Crystal	Symmetry	System	Functional	Remark	Computed band gap [eV]	observed
NbMnIrNi	Pmmm	-	optB86b-vdW	-	0.0	-
Al2B2As3P	Pm	-	PBE0	-	1.6	-
SnPtS₄	P3̄m1	external pressure of 1 GPa	HSE06+D3(BJ)	-	1.5	-
MgCdS₂	R3m	(0001) in-plane biaxial strain of +1.5%	DD-PBE0	-	3.2	-
rutile SnO₂	P4₂/mnm	+2% biaxial strain parallel to (100), zero out-of-plane strain	GGA-PBEsol	-	0.5	unstrained SnO2 (P42/mnm): band gap = 3.6 eV (300 K, optical)
BaSr₂As₂	P3̄m1	-	GGA-PBEsol	-	1.3	-
ScCu₃Al₂O₆	P3̄m1	-	GW (G₀W₀@PBEsol)	-	3.1	-
Cu₂GeS₂Se	Imm2	(001) in-plane biaxial strain of -1%	HSE	-	0.8	-
NbP2	C2/m	+1.2% uniaxial strain along [010]	r²SCAN	-	0.0	-
TiTaW₆	Amm2	-	AM05	-	0.0	-
CdBe3Te4	Pmm2	-	HSE	-	2.4	-
diamond-cubic Ge	Fd-3m	-	r²SCAN	-	0.4	-
Cs2CdCl3I	I4mm	on the lattice of Cs2PbCl3I	HSE	-	3.9	-
LiCuTe	F-43m	-	r²SCAN	-	1.6	-
Be₂Mg₂Se₃S	Cm	-	GGA-PBEsol	-	2.5	-
tetragonal SrTiO3	I4/mcm	+3.6% shear strain between [110] and [001]	HSE	-	3.3	unstrained SrTiO3 (I4/mcm): band gap = 3.2 eV (single crystal, 4.2 K, spectroscopic ellipsometry)
NaAg₃ZrS₄	P4̄3m	-	RS-DDH+SOC	-	2.8	-
PtGe₃S₄Se₂Te₂	P1	-	B3PW91	doubtful	1.0	-
Ta₂V	P4/nmm	-	rVV10	-	0.0	-
TiSe	P6̄m2	keeping the TiS lattice	HSE	-	0.0	-
BaMn2Sb2	I4/mmm	+3% uniaxial strain along [100]	HSE12s	not the ground state	0.0	unstrained BaMn2Sb2 (tetragonal ThCr2Si2-type, I4/mmm): band gap = 0.41 eV (four-probe electrical resistivity)
TaZr₄Zn₃	P4/mmm	-	r2SCAN-L	-	0.0	-
LiFeF₆	P312	keeping the LiRuF₆ lattice	DD-PBE0	-	5.3	-
Mn2Co4In3Ga3	I4/mmm	-	vdW-DF-cx	-	0.0	-
Ti₃VC₂	R3̄m	keeping the Ti₃TaC₂ lattice	r²SCAN	-	0.0	-
1T-MnSe₂	-	(0001) in-plane biaxial strain of +2.25%	rVV10	-	0.0	-
K2NiF4-type Ca₂SiO₄	-	strained +3% in shear between [001] and [100]	B3PW91	-	6.4	-
Zn₂SSe	R3m	(0001) in-plane biaxial strain of +2%	HSE	-	2.6	-
cubic CsCdCl₃	-	-	HSE06@PBE	-	3.0	CsCdCl3 (P63/mmc): optical gap = 4.75 eV (optical absorption)
thortveitite (Sc2Si2O7)	C2/m	+1% uniaxial strain along [001], other dimensions held	HSE	-	6.3	-
TiZr₂MoN₄	P3m1	keeping the TiNb₂MoN₄ lattice	r²SCAN	-	0.0	-
chalcopyrite MgSiP₂	-	external pressure of 0.5 GPa	GLLB-SC	-	2.4	MgSiP2 (chalcopyrite, I-42d) at ambient pressure: band gap = 2.34 eV (UV-vis-NIR transmittance)